Calculations on AlSiSbN₄ in R3 with PET-MAD-S 1.6 (machine-learned potential) yield a ΔE_f of -0.4 eV/atom.
Calculations on SrAuAs in P6̄m2 with DFT (PBEsol) yield a bulk modulus B_0 of 64 GPa.
Calculations on MnNi5Ga4 in P4/mmm with PBEsol+DMFT yield a largest local d moment surviving at long times in the paramagnet of 3.521 μB and a largest unscreened (instantaneous) d-shell local moment of 3.676 μB.
Calculations on SnPb₂O₄ in Pmc2₁ with HSEsol yield a calculated VBM–CBM gap of 1.2 eV.
With PET-MAD-S 1.6 (machine-learned potential), we obtain for Sn2Cd2SeTe3 in C2/m a ΔE_f of -0.4 eV/atom.
Calculations on MoCuAl₂ in P4/mmm (+1.2% biaxial strain parallel to (100)) with DFT-LDA yield a mean density of states in a window of roughly ±0.2 eV centred on E_F of 0.658 states/eV per atom, an average band velocity magnitude at E_F of 3.233 10⁵ m/s, a strain energy E_s of 2.215 meV/atom and a mean biaxial stress (tension positive) of 2.182 GPa.
Calculations on TaWZr2C4 in R-3m with DFT-LDA (remark: doubtful: it includes the strain energy of another functional's geometry) yield a ΔE_f of -0.7 eV/atom.
With SevenNet-l3i5 (machine-learned potential), we obtain for In₃AlP₂Sb₂ in Pm a lowest zone-centre optic mode frequency (negative when imaginary) of 24.83 cm-1.
With BEEF-vdW, we obtain for CsCl-type LaIn a volume of 32 Å³ per atom.
Calculations on NaCaIrH6 in P4/nmm with mBJ yield a calculated E_g^dir of 4.124 eV.
Calculations on wurtzite LiBr (under 1.5 GPa pressure) with WC yield an electron effective mass m* of 0.39 m0.
With HSE06 hybrid DFT, we obtain for Fr₂KI₃ in P3̄m1 (33% unlike-species pairs, P3̄m1 ordering) a volume of 57 Å³ per atom.
Calculations on Pt₂NiAgAl₆ in P3m1 with MACE-MPA-0 (machine-learned potential) (remark: without LO-TO splitting) yield a highest phonon wavenumber at q = 0 (without LO–TO splitting) of 372 cm-1.
Calculations on MoMn₂Al₅ in I4/mmm (uniaxial [100] strain of -1.5%) with r2SCAN meta-GGA yield a c lattice constant of 15.56 angstrom, a density ρ of 5.024 g cm⁻³, an average nearest-neighbor distance of 2.626 angstrom, a min. Al–1NN distance of 2.603 angstrom, a distance from Al to its farthest first-shell neighbor of 2.841 angstrom and an avg. transverse strain ε_T of 0.528 %.
Calculations on Rb2AgCl in Cmcm with SevenNet-0 (machine-learned potential) yield a lowest zone-centre optic mode frequency (negative when imaginary) of 33.03 cm-1.
Calculations on MnTiSb₂ in P3̄m1 (120° spiral spin structure) with DFT-LDA yield a calculated VBM–CBM gap of 0.0 eV.
With EAM (force field), we obtain for CsCl-type PdAl (-0.8% biaxial strain parallel to (001)) a volume of 16 Å³ per atom.
With AM05, we obtain for Ga4BP5 in I-4m2 a calculated E_g^dir of 0.601 eV.
Calculations on Sb₂Al₂NAs₃ in P4̄m2 with DFT (PBEsol) yield a ΔE_f of 0.1 eV/atom.
Calculations on Cd₃SSeTe in Imm2 with Stillinger-Weber (force field) (remark: without LO-TO splitting) yield a highest phonon wavenumber at q = 0 (without LO–TO splitting) of 363 cm-1.
With SevenNet-l3i5 (machine-learned potential), we obtain for UAu2Si2 in I4/mmm a volume of 19 Å³ per atom.
With DFT-LDA, we obtain for BiO2 in C2/c a calculated E_g^dir of 1.359 eV. In the lab, it shows an optical gap of 2.0 eV (at an unstated temperature).
Calculations on cubic Mn3Ga in Fm-3m (at 3 GPa) with DFT (PBEsol) yield a net magnetization of 0.0 μB/atom. In the lab, Mn3Ga (cubic D0_3, Fm-3m) shows a saturation moment per atom of 0.133 μB (film, 300 K, on V-buffered MgO, possible atomic disorder).
Calculations on LuRuZn₄ in F4̄3m with rMS-RPBEl yield a mean density of states in a window of roughly ±0.2 eV centred on E_F of 0.593 states/eV per atom.